[DFT (LDA)] Au2Ge2La in I4/mmm: formation energy per atom = -0.66 eV/atom
[PBE+U] Ge2MnNa2Se6 in I4/mcm: mean atomic volume = 28.1 Å^3/atom [observed: volume = 26.19 Å³/atom (153 K, diffraction)]
[HSEsol] C15 LuRh2 in Fd-3m: formation energy per atom = -0.86 eV/atom
[revPBE+D3] Cl3Sc in R-3: formation energy per atom = -2.26 eV/atom [observed: formation enthalpy = -922 kJ/mol (298 K)]
[HSEsol] Gd2O3 in Ia-3: formation energy per atom = -3.65 eV/atom [observed: formation enthalpy = -1826.9 kJ/mol (cubic, 298 K)]
[QSGW with the vertex] LiGaS2 in Pna21, on the r2SCAN structure: computed band gap E_g = 5.07 eV [observed: band gap = 4.15 eV]
[PET-MAD (a learned potential that was trained on r2SCAN), at its own relaxed structure and not DFT's] GaPd2Zr in Fm-3m: mean atomic volume = 16.4 Å^3/atom
[r2SCAN+D4] marokite (CaMn2O4): m_spin(Mn) = 3.18 μB [observed: ordered moment = 3.6 μB (orthorhombic, for Mn, 4.2 K)]
[AM05] chalcopyrite CuGaS2: elastic stiffness c33 = 118 GPa, elastic stiffness c44 = 53.8 GPa, elastic stiffness c66 = 53.6 GPa
[r2SCAN+U] green phase BaCuO5Y2: m_spin(Cu) = 0.65 μB [observed: ordered moment = 0.55 μB (orthorhombic Pnma, for Cu, neutron diffraction)]
[revTPSS] antiferroelectric orthorhombic NaNbO3 in Pbcm: computed direct gap E_g^dir = 2.44 eV [observed: smallest direct gap = 4.45 eV (295 K, spectroscopic ellipsometry)]
[HSEsol] ordered Ba0.5Sr0.5TiO3 in Fm-3m: computed direct gap E_g^dir = 3.31 eV [observed: Ba0.5Sr0.5TiO3 (alloy, Pm-3m): smallest direct gap = 3.96 eV (film, optical transmittance)]